DFT results

InGaSSe [#160], -3% [11-20] uniaxial strain
functional: r²SCAN+rVV10
electron band mass: 0.16 m₀

LuScSi2O7 [C2], +1.6% biaxial strain in the (010) plane
functional: B3LYP
calculated min. direct gap: 7.051 eV

AlB2N3 [R32]
functional: r²SCAN+rVV10
m<sub>h</sub>* (harmonic average over directions): 0.924 m₀

YScAlN<sub>3</sub> [#8], +2% [010] uniaxial strain
functional: PET-OMAD-S (machine-learned potential)
energy relative to the unstrained structure: 3.695 meV atom⁻¹
uniaxial stress (tension positive): 5.275 GPa

Co<sub>2</sub>FeNbO<sub>6</sub> [#14]
functional: r2SCAN
net magnetic moment μ: 0.1 Bohr magnetons per atom

MgZn<sub>3</sub>Cd<sub>2</sub>O<sub>6</sub> [#8]
functional: PW91
cell volume per atom: 14 A^3/atom

NaFeVF<sub>6</sub> [#150]
functional: PBE+U
cell volume per atom: 13 A^3/atom

NaAsSTe [#25]
functional: LDA
N(E) within ~0.4 eV of E<sub>F</sub>: 0.333 states/eV per atom

trigonal tellurium [#154]
functional: HSE06@PBE
calculated min. direct gap: 0.544 eV
expt.: band gap 0.34 eV (298 K)

TiTaCo<sub>3</sub>Al<sub>3</sub> [#25], pressure: 4.5 GPa
functional: MACE-MPA-0 (machine-learned potential)
cell volume per atom: 13 A^3/atom

FePtPdNi [#47]
functional: PBE
net magnetic moment μ: 1.2 Bohr magnetons per atom

zinc-blende cadmium(II) sulfide [#216]
functional: PBE
cell volume per atom: 26 A^3/atom
expt.: volume 24.81 Å³/atom (diffraction)

MnCoNi6 [P4/mmm], +1.6% biaxial strain in the (001) plane
functional: PET-OMat-S (machine-learned potential)
energy relative to the unstrained structure: 3.722 meV atom⁻¹
average in-plane stress (σ<sub>xx</sub> + σ<sub>yy</sub>)/2 (tensile > 0): 3.259 GPa

BAlPSb [#160], pressure: 4 GPa
functional: r²SCAN+D3(BJ)
N(E) within ~0.2 eV of E<sub>F</sub>: 0.276 states/eV per atom
avg. Fermi velocity v<sub>F</sub>: 10.14 10⁵ m/s

In2GaYN4 [P3m1]
functional: PBE0@PBE
calculated min. direct gap: 1.889 eV

MgZn3S4 [P3m1], +1.5% biaxial strain in the (0001) plane, other dimensions held
functional: PBE
energy relative to the unstrained structure: 4.064 meV atom⁻¹
average in-plane stress (σ<sub>xx</sub> + σ<sub>yy</sub>)/2 (tensile > 0): 2.005 GPa

WTi3O8 [C222], +3% biaxial strain in the (010) plane
functional: PBEsol
largest local magnetic moment (spin contribution): 0.191 Bohr magnetons
average in-plane stress (σ<sub>xx</sub> + σ<sub>yy</sub>)/2 (tensile > 0): 8.660 GPa

GePb3 [P-4m2], at 1 GPa
functional: PBE+D3(BJ)
N(E) within ~0.2 eV of E<sub>F</sub>: 0.287 states/eV per atom

germanium monotelluride, two-dimensional (2D) nanosheet, biaxial strain ε<sub>∥</sub> = +0.5%
functional: HSE03
calculated min. direct gap: 0.933 eV

Mg<sub>3</sub>CdZn<sub>2</sub>O<sub>6</sub> [#156]
functional: PBE
calculated bandgap energy: 0.8 eV

Cr<sub>9</sub>Os<sub>5</sub>Pt [#35]
functional: PBE
largest local magnetic moment (spin contribution): 1.010 Bohr magnetons

BaSe3 [P-421m], -1.5% uniaxial strain along [100]
functional: HSE06
calculated min. direct gap: 1.780 eV
expt.: unstrained BaSe3 (P-421m): smallest direct gap 1.7 eV (powder, optical absorption edge)

ordered Mg<sub>0.2</sub>Zn<sub>0.8</sub>O [#160], +1% isotropic strain within the (10-10) plane
functional: MACE-MPA-0 (machine-learned potential)
energy relative to the unstrained structure: 1.449 meV atom⁻¹
average in-plane stress (σ<sub>xx</sub> + σ<sub>yy</sub>)/2 (tensile > 0): 1.861 GPa

InB2AlN4 [P3m1]
functional: optB88-vdW
cell volume per atom: 9 A^3/atom